Simulation summary

Cs2ScInF6 in Fm-3m, cubic | r²SCAN | magnetic moment: 0.00 μB per atom
ordered AgCoTe2.5Se0.5 in Pmmn, orthorhombic | r²SCAN | density: 7.19 g/cm³ | energy above competing phases: 77 meV/atom | cohesive energy: 2.99 eV/atom | states at Fermi level: 0.37 per eV per atom
SrAg2SiS4 in I222, orthorhombic | r²SCAN | electronic permittivity by r2SCAN: 5.84
Li7Hf14N18(001) surface in C2/m, monoclinic | r²SCAN | adsorption energy of CO by r2SCAN: -0.47 eV
Sr2Si2H7 in P-3, trigonal | DD-RSH-CAM with spin-orbit coupling | theoretical excess of the least direct gap over the band gap by DD-RSH-CAM: 0.98 eV
Ba4Ge3O10 in C2, monoclinic | r²SCAN | density: 5.37 g/cm³ | energy above competing phases: 38 meV/atom | cohesive energy: 5.39 eV/atom
NaCa2Mn2V3O12 in I4_1/acd, tetragonal | r2SCAN+U | volume: 12.3 Å³ per atom
Mg8Mo16O31N in Cm, monoclinic | r2SCAN+U | magnetic moment: 0.09 μB per atom
B2O3 (boron oxide) in P-6, hexagonal | r2SCANh | theoretical least direct gap: 7.55 eV | density: 1.70 g/cm³ | energy above competing phases: 41 meV/atom; vs measured: B2O3 (amorphous): density 1.843 g/cm³
Ni3RhPt2 in Cmmm, orthorhombic | r²SCAN | largest atomic moment: 1.02 μB | magnetisation: 0.65 T | size of the spin polarisation at Fermi level: 64 % | lead of parallel spins over the best other order: 31 meV per magnetic atom
Li3Cd2SbO6 in C2/m | r²SCAN | magnetic moment: 0.00 μB per atom
PdGe11O24 in C2, monoclinic | r2SCANh | theoretical band gap with spin-orbit coupling: 3.25 eV | density: 6.51 g/cm³ | energy above competing phases: 42 meV/atom
Al35O3N33 in P3m1 | HSE | theoretical band gap: 4.55 eV
Zn8SnS8Cl4 in P-42m, tetragonal | r2SCAN+rVV10 | bulk modulus: 36 GPa
TiV2Tc3 in P4/mmm, tetragonal | r²SCAN | shear modulus: 111 GPa | Young's modulus: 290 GPa
Y4Hf3O12 in P-1, triclinic | r²SCAN | shear modulus: 85 GPa | Young's modulus: 220 GPa
La2CoCu2 in Cmcm, orthorhombic | GGA-PBEsol | formation energy: -0.08 eV per atom
Rb16W7O29 in P1, triclinic | HSE | theoretical least direct gap: 2.66 eV
ordered CsGaTe0.5Se1.5 in P1, triclinic | r²SCAN | theoretical band gap: 2.52 eV
CoGa2Al6 in P-62m, hexagonal | r²SCAN | magnetic moment: 0.00 μB per atom
Li2SiB12C in Ima2, orthorhombic | r²SCAN | volume: 7.9 Å³ per atom
ZrNi4Cd in F-43m | r²SCAN | volume: 13.3 Å³ per atom
Rb2BrClF8 in Immm, orthorhombic | HSE | theoretical band gap: 5.08 eV
Nb3Ge2N2 in P-6m2, hexagonal | r²SCAN | formation energy: -0.68 eV per atom
Ru2PtGa4(107) surface in I4/mmm, tetragonal | r²SCAN | work function: 4.68 eV
Bi3AsO6(1-10) surface in P-1, triclinic | r²SCAN | surface energy: 0.15 J/m²
TbCo2P in Pnma, orthorhombic, no spin | r²SCAN | volume: 14.0 Å³ per atom
ordered AcTe0.5Se0.5 in P6_3/mmc, hexagonal | r2SCAN+rVV10 | formation energy: -1.96 eV per atom
Ni3B4 in Immm, (150) surface, no spin | GGA-PBEsol | work function: 5.15 eV
chalcopyrite copper indium telluride | HSEsol | theoretical least direct gap: 1.05 eV | density: 6.11 g/cm³; vs measured: band gap 0.95 eV, density 6.1 g/cm³ (chalcopyrite)
Hg2Pt3S8 in R-3m, rhombohedral | r²SCAN | density: 7.50 g/cm³ | energy above competing phases: 114 meV/atom | cohesive energy: 3.47 eV/atom
ZnO2 (zinc peroxide) in Pnnm, orthorhombic | the study of doping limits (r2SCAN, against HSE06's band edges) | p-type doping limit above the valence-band top: -0.54 eV | n-type doping limit below the conduction-band bottom: 1.75 eV